Calculated properties

formula & space group & system & lab value & method & remark & theoretical bandgap energy [eV] \\
\hline
ordered SnS1.5Se0.5 & #1 & - & - & HSE06+D3 & - & 1.66 \\
Ba2C2Br & #15 & on the lattice of Ba2C2I & - & hybrid DFT (HSE06) & - & 0.00 \\
MgHg2SeTe2 & #156 & - & - & TASK & - & 0.80 \\
Ba2TlSbO6 & P4/mmm & P4/mmm order with 33% unlike pairs & - & vdW-DF3-opt2 & - & 0.00 \\
C10H14MgN4O8 & #2 & +1.5% biaxial strain in the (001) plane & - & rVV10 & - & 3.11 \\
W2MoCo & R-3m & - & - & DFT (r2SCAN) & - & 0.00 \\
CePt & Cmcm & - & band gap 0 eV (CrB type, a metal, no gap) & DFT (r2SCAN) & - & 0.00 \\
Ti2ZnO4 & #227 & -1% biaxial strain in the (111) plane & - & DFT (r2SCAN) & - & 0.00 \\
C14H12Cl6Si2 & P-1 & +0.5% biaxial strain in the (001) plane & - & HSE06+D3 & - & 5.22 \\
MnVBaP2 & #119 & -2.25% biaxial strain in the (001) plane, other dimensions held & - & DFT-PBEsol & - & 0.00 \\
Sn2FeBa3O9 & #164 & at 5 GPa & - & AM05 & - & 0.00 \\
PbZn8 & #139 & - & - & DFT-PBEsol & - & 0.00 \\
ordered CsPbI0.75Cl2.25 & #6 & +3% biaxial strain in the (100) plane & - & hybrid DFT (HSE06) & - & 3.40 \\
BaCaHgP2 & P1 & P1 order with 64% unlike pairs & - & DFT (r2SCAN) & - & 0.69 \\
Bi2Sr3O8 & #166 & - & - & hybrid DFT (HSE06) & - & 2.89 \\
PdTa2S6 & #12 & +1% biaxial strain in the (100) plane & PdTa2S6 (C2/m): band gap 0.82 eV (nanostructure, 3 layers) & r2SCAN+D3(BJ) & doubtful: the gap is so narrow that the bands may be crossed or inverted & 0.04 \\